Simulation summary

## Ti2C in R-3m, (11-20) surface, 4.6 Å film
MACE-MPA-0 (machine-learned potential) results
surface energy: 2.75 J/m²

## In₂GaAs₃ in Cc
DFT (PBE) results
calculated band gap: 0.00 eV

## GeBiSbTe₄ in R3m, neutral vacant Sb site, 28-atom cell, chemical potentials of the pure elements
r2SCAN+rVV10 results
formation energy: 1.25 eV

## Ge5SiN8 in I-4
MACE-MPA-0 (machine-learned potential) results
formation energy: -0.19 eV per atom

## TaMoN2 in P-3m1
DFT (PBE) results
density of states within about 0.4 eV of the Fermi level: 0.393 states/eV per atom

## Mo₂S₃Se in C2/m, freestanding sheet, 3-layer
rev-vdW-DF2 results
remark: doubtful
ionization energy: 5.23 eV

## AlAs, (110)-cut slab, approximately 14 Å thick
DFT (PBE) results
electron affinity: 4.51 eV

## (11-20)-oriented Zn₂SeTe surface in R3m, film thickness 8.3 Å
DFT (PBEsol) results
calculated smallest direct gap: 1.730 eV
observed: bulk ZnSe0.5Te0.5 (alloy, F-43m): band gap 2.3 eV

## Sn2Ge5Si in P3m1, Ga substituting for Ge (site 4 of 5), 20% Ga
DFT (PBE) results
lattice constant a: 4.175 Å
lattice constant c: 13.99 Å
mean distance from the doped site to its 4 nearest neighbours: 2.572 Å
change in volume per atom: -0.070 %

## (11-20)-oriented PdNi surface in R-3m, film thickness 4.0 Å
DFT (PBE) results
mean distance to the nearest neighbour: 2.498 Å
distance between the film's outermost nuclei: 2.707 Å
shortest distance between two atoms: 2.297 Å

## In2GaAl2Sb5 in Cm
DFT (PBE) results
volume: 32.5 Å³ per atom

## Al2CS in R3m, neutral Al vacancy (3-fold site), 28-atom cell, from the pure elements
SCAN results
remark: doubtful: it includes the strain energy of another functional's geometry
formation energy: 5.56 eV

## (110)-oriented FeCo₂Pt₃ surface in P4/mmm, film thickness 7.5 Å
MACE-MPA-0 (machine-learned potential) results
surface energy: 2.04 J/m²

## (11-20)-oriented Al₂PAs surface in R3m, film thickness 11.9 Å
PBE+D3 results
ionization energy: 5.48 eV

## monoclinic HfO₂ in P2₁/c, F substituting for O (4-fold site), F doping level: 12.5%
DFT (PBEsol) results
lattice constant a: 5.162 Å
lattice constant b: 5.176 Å
lattice constant c: 5.340 Å
mean distance from the doped site to its 4 nearest neighbours: 2.328 Å
change in volume per atom: 3.079 %

## SrMg2CO, (11-20) film, about 8 Å thick (on the ordered crystal's own axes), with Ba for the outermost Sr
DFT (PBEsol) results
remark: doubtful
distance from a replaced site to the nearest atom of the rest of the film: 2.594 Å

## Ni₂PAs in P3m1
DFT (PBEsol) results
density of states within about 0.4 eV of the Fermi level: 0.538 states/eV per atom

## cubic antiperovskite Sr₃PbO, neutral vacant Pb site, 40-atom cell, chemical potentials of the pure elements
DFT (PBEsol) results
remark: doubtful
formation energy: 3.50 eV

## diamond cubic Si in Fd-3m, (001) surface, 15.0 Å film, hydrogen-capped
HSE06@PBE results
calculated band gap: 1.63 eV
observed: bulk Si (diamond cubic, Fd-3m): band gap 1.12 eV (300 K, absorptance spectroscopy with Tauc analysis)

## Ge₃Sc₂Se₃Te₃ in P-1
DFT (PBEsol) results
lattice constant a: 5.625 Å
lattice constant b: 6.981 Å
lattice constant c: 7.965 Å

## Mo₂SeTe₃ in P2₁/m
rev-vdW-DF2 results
lattice constant a: 6.024 Å
lattice constant b: 3.481 Å
lattice constant c: 14.01 Å
density: 7.389 g/cm³
mean distance to the nearest neighbour: 2.636 Å
β of the conventional cell: 90.89 °

## InGaN₂ in Cm, neutral vacant Ga site (site 1 of 3), 36-atom cell, chemical potentials of the pure elements
PET-OMat-S (machine-learned potential) results
formation energy: 6.86 eV

## (010)-oriented MgCdHgTe₃ surface in Imm2, film thickness 6.9 Å
r2SCAN meta-GGA results
ionization energy: 5.44 eV

## Nb₂TiMoN₄ in P-3m1, W substituting for Ti, substitution level 1/4
DFT (PBE) results
density of states within about 0.4 eV of the Fermi level: 0.404 states/eV per atom

## Hf₂SSe₂Te in Pm, freestanding sheet, 2-layer
rev-vdW-DF2 results
remark: doubtful
density of states within about 0.2 eV of the Fermi level: 0.091 states/eV per atom

## CuSnO₂, freestanding sheet
PBE+D3(BJ) results
remark: doubtful
ionization energy: 4.69 eV

## Ag₆InSn in P4/mmm, Pb substituting for In, substitution level 1/4
DFT (PBE) results
remark: doubtful: the k-mesh, or the interpolation on it, may be too coarse
density of states within about 0.4 eV of the Fermi level: 0.257 states/eV per atom

## EuVSe4 in I41/amd
LAK results
magnetic moment: 1.00 μB per atom

## YScTa₂O₈ in P2
HSE06+D3(BJ) results
calculated widest gap near the Fermi level: 5.896 eV
calculated gap between filled and empty levels: 5.896 eV

## YSc₂Al₂N₅ in Immm
PET-MAD-S 1.6 (machine-learned potential) results
highest zone-centre vibration of the computed cell: 751.8 cm⁻¹

## Sc₂YAlN₄ in Pmmm
SCAN results
electron effective mass: 0.29 electron masses

## BiNbC₂ in R3m, freestanding sheet, 1 monolayer
PBE+D3(BJ) results
electron effective mass: 0.29 electron masses